First-principles data

compound & symmetry & case & observed & method & remark & result \\
\hline
orthorhombic AlPtCo$_2$ (110) & Pmmm & 4.3 Å film & - & GGA-PBE & - & net spin moment 0.84 μB per atom \\
orthorhombic CdO & Imm2 & neutral copper at an interstitial site, under -1% of biaxial strain in the (110) plane, 32-atom cell, O-rich & - & GGA-PBE & doubtful: it includes the strain energy of another functional's geometry & E$_{form}$ 1.85 eV \\
CaC2-type GdC$_2$ (110) & - & 10.4 Å film & - & PET-OMat-S (machine-learned potential) & not the ground state & surface energy 0.54 J m⁻² \\
Pd & Fm-3m & (110) surface, 6.9 Å film & - & DFT-LDA & doubtful: the average over energy may be far from the value at the Fermi level itself, and can even change the other way & mean density of states in a window of roughly ±0.2 eV centred on E$_F$ 2.188 states/eV per atom \\
monoclinic BiAs (100) & C2/m & 10.8 Å film & - & GGA-PBE & doubtful: it includes the strain energy of another functional's geometry & surface energy 0.12 J m⁻² \\
trigonal Zn$_3$CdO$_4$ (11$\bar{2}$0) & P3m1 & 6.6 Å film & Zn3CdO4 (alloy, P63mc): band gap = 2.46 eV (film, near-band-edge luminescence) & HSEsol & - & calculated min. direct gap 2.568 eV \\
WMoSe3Te & P3m1 & In substituting for Mo (next to 6 Se), 25% In & - & r2SCAN+D3(BJ) & - & lattice parameter a 3.393 Å; c 26.75 Å; ⟨d⟩ from the doped site to its 6 NNs 2.701 Å; relative change in volume per atom 2.561 % \\
Hf$_2$PSe$_2$Cl & - & 2D slab & - & GGA-PBEsol & - & lattice parameter a 3.659 Å; unit-cell edge length b 6.390 Å; mean NN distance 2.565 Å; thickness between the outermost atoms 3.119 Å; average distance from Se to its 3 nearest neighbors 2.651 Å \\
BiVO4 & P4/nbm & - & BiVO4 (Pbcn): volume = 13.46 Å³/atom (diffraction) & CHGNet 0.3.0 (machine-learned potential) & - & V/N 13.0 Å³/atom \\
α-quartz BeF$_2$ & - & lithium substituting for beryllium, 5.56% Li & - & GGA-PBE & - & lattice parameter a 4.881 Å; c 5.333 Å; ⟨d⟩ from the doped site to its 4 NNs 1.814 Å; relative change in volume per atom 2.620 % \\
Cu3Au-type InMg$_3$ & - & neutral boron at an interstitial site, 32-atom cell, In-rich & - & GGA-PBE & doubtful: it includes the strain energy of another functional's geometry & E$_{form}$ 1.60 eV \\
Cr2CO & P-6m2 & (11-20) surface, 4.1 Å film & - & GGA-PBE & doubtful & electron work function 4.32 eV \\
hexagonal ReTiSi & P$\bar{6}$2m & - & a = 6.787, c = 3.223 Å & r²SCAN & - & lattice parameter a 6.776 Å; c 3.229 Å \\
tetragonal ZnCdMg$_6$O$_8$ & P4/mmm & - & - & HSE06@PBE & - & calculated widest band gap in the vicinity of the Fermi level 2.734 eV; calculated energy of the lowest unoccupied state relative to the highest occupied state 2.734 eV \\
cubic LaB$_6$ (110) & Pm$\bar{3}$m & 8.8 Å film & - & PET-MAD-S 1.6 (machine-learned potential) & - & surface energy 2.75 J m⁻² \\
GaAl4P5 & Imm2 & (100) surface, 5.8 Å film & - & r²SCAN & - & electron affinity (EA) 5.04 eV \\